1. Ta2Mo9 (100) in No. 2, 15.5 Å thick film: HISS+SOC vacuum work function 4.1 eV
2. GaAl4P4As (100) in No. 44, 5.8 Å thick film: N12-SX (remark: doubtful: it includes the strain energy of another functional's geometry) surface energy σ 1.0 J m⁻²
3. BaPd2P4 in No. 139, O-for-P substitution, substituted fraction x = 1/16: DFT (r2SCAN) ΔE_sub -0.6 eV
4. Rb2Cu2HfTe4 in No. 12: DFT (r2SCAN) a-axis lattice constant 15.70 Å, b lattice parameter 4.217 Å, c lattice constant 8.585 Å, mass density 6.099 g/cm^3, average distance from each atom to its closest neighbor 2.890 Å, conventional unit cell angle β 109.1 °
5. TiSi2-type RuAl2, Hf-for-Al substitution, substituted fraction x = 1/16: DFT-PBEsol calculated widest DOS gap near the Fermi level E_F 0.235 eV, calculated electronic gap between occupied and empty levels 0.000 eV; vs observed: undoped RuAl2 (Fddd): band gap = 0.3 eV (polycrystal, 95% dense, Arrhenius fit of resistivity above 500 K)
6. Ca2Zn3Ga4Al in No. 115, Ge-for-Al substitution, substituted fraction x = 1/4: DFT (r2SCAN) a-axis lattice constant 4.134 Å, c lattice constant 11.07 Å, avg. dopant–NN distance (8 neighbors) 2.795 Å, relative change in volume per atom 0.345 %
7. CaZnGe in P-62m: DFT-PBEsol bulk modulus B 60 GPa
8. lacroixite (NaAlPO4F), neutral F vacancy, 48-atom cell, chemical potentials of the pure elements: r2SCAN+rVV10 energy of formation 7.1 eV